DFT results

With HISS, we obtain for Gd9ZnGa2 intermetallic (#65) a calculated band gap of 0.00 eV. Calculations on hafnium zirconium titanium oxide (Hf2ZrTiO8) (#12) with MS2 yield a calculated band gap of 2.88 eV. With PBEsol+D3(BJ), we obtain for H2 La2 S1 Te1 (#164) (uniaxial [1-100] strain of +2%) a calculated band gap of 1.70 eV. Calculations on Cd1 O7 Si2 Zr1 (#5) (uniaxial [100] strain of -4.5%) with DFT (LDA) yield a calculated band gap of 3.69 eV. In the lab, unstrained Ta2O5 (phase not stated) shows a band gap of 4.2 eV (300 K). With DD-RSH-CAM, we obtain for Ta2O5 (C2/m) (-1.5% biaxial strain in the (010) plane) a calculated band gap of 6.21 eV. Calculations on CaLaRu4Ge4 (P4/mmm) (on the lattice of CaLaCo4Ge4) with HSE03 yield a calculated band gap of 0.00 eV. Calculations on Ge1 Hf1 Se8 Sn2 (#2) (cell parameters taken from HfZrSn2Se8) with HSE06+D3(BJ) (remark: doubtful) yield a calculated band gap of 0.29 eV. Calculations on Ru7Al intermetallic (#139) with HSE12 yield a calculated band gap of 0.00 eV. Calculations on InGa2AlAs4 (I-4) with hybrid DFT (HSE06) yield a calculated band gap of 1.50 eV. With hybrid DFT (HSE06), we obtain for Mg4PtCu3 intermetallic (#123) a calculated band gap of 0.00 eV. Calculations on C18H4Cl4P4S4 (#2) with HSE06+D3 (remark: doubtful: the cells may differ in a second way, such as a distortion that only some of them made, so their differences needn't come from the stated change) yield a calculated band gap of 1.55 eV. Calculations on C10H8Br2Fe (#4) (at 3 GPa) with r²SCAN+rVV10 yield a calculated band gap of 3.07 eV. Calculations on AgNaIn2Te4 (I-42m) with M06-HF yield a calculated band gap of 5.80 eV. In the lab, GaSe (P63mc) shows a band gap of 2.3 eV (film, 3 layers, 77 K, scanning tunnelling spectroscopy). Calculations on δ-gallium selenide with HSE06+D3 yield a calculated band gap of 1.93 eV. Calculations on Hg7 S2 Te5 (#160) (at 0.5 GPa) with hybrid DFT (HSE06) yield a calculated band gap of 0.00 eV. Calculations on Gd6Cu2ZnAg3 intermetallic (#107) with DFT (PBEsol) yield a calculated band gap of 0.00 eV.